DFT results

Pt5PdCu4 [P4/mmm] | EAM (force field) | volume: 13.2 Å³ per atom
V4Ru8GaSi3 [Pmmm] | PBEsol | volume: 12.8 Å³ per atom
Ta2WAl [P4/mmm] | r2SCAN | volume: 16.8 Å³ per atom
ordered NbMo0.5W2.5 [Immm] | r2SCAN | volume: 16.3 Å³ per atom
Ba2ScTaO6 [P4/mmm] | SevenNet-l3i5 (machine-learned potential) | volume: 14.5 Å³ per atom
Zr12Ag2ZnGa [Fm-3] | BEEF-vdW | volume: 21.3 Å³ per atom
CuCl4 [C2/m] | vdW-DF-cx (remark: doubtful) | volume: 23.2 Å³ per atom
PbZrO3 [R-3c] | MACE-MPA-0 (machine-learned potential) | volume: 14.6 Å³ per atom; vs lab value: PbZrO3 (Pbam): volume 14.25 Å³/atom (300 K, diffraction)
ordered Al0.5Ga0.5PTe2Se2 [P1] | MACE-MPA-0 (machine-learned potential) | volume: 31.4 Å³ per atom
NbMo3As6 [Cm] | r2SCAN | volume: 17.8 Å³ per atom
HfTiGe [I4/mmm] | r²SCAN+SOC | volume: 17.6 Å³ per atom
La4BBrCl4 [C2/m] | PBEsol | volume: 29.8 Å³ per atom
MgMn2F6 [R-3] | MACE-MPA-0 (machine-learned potential) | volume: 16.8 Å³ per atom
VCoGe [Pnma] | r²SCAN+rVV10 | volume: 12.5 Å³ per atom
As2OS2 [P1] | SevenNet-0+D3(BJ) (machine-learned potential) | volume: 19.7 Å³ per atom
Nb2VW9 [Immm] | PET-OMAD-S (machine-learned potential) | volume: 15.7 Å³ per atom
ordered Sn1.5Si3.5C [Cm] | PBEsol | volume: 18.2 Å³ per atom
Mn2ZrGe2 [I4/mmm] | PBEsol | volume: 15.0 Å³ per atom
double perovskite LiLa2NbO6 | PBEsol | volume: 12.7 Å³ per atom
CsSn2Br5 [I4/mcm] | PBEsol | volume: 33.1 Å³ per atom; vs lab value: volume 34.36 Å³/atom (diffraction)
EuFeO3 [Pnma] | PET-OMat-S (machine-learned potential) (remark: not the ground state) | volume: 12.0 Å³ per atom; vs lab value: volume 11.57 Å³/atom (diffraction)
ordered Hf0.5Zr0.5SeTe [C2/m] | r²SCAN+D3(BJ) | volume: 27.9 Å³ per atom
Cu2CdGeSe4 [Pmn21] | PBEsol | volume: 22.6 Å³ per atom
Mg2InN [R-3m] | PBEsol | volume: 16.8 Å³ per atom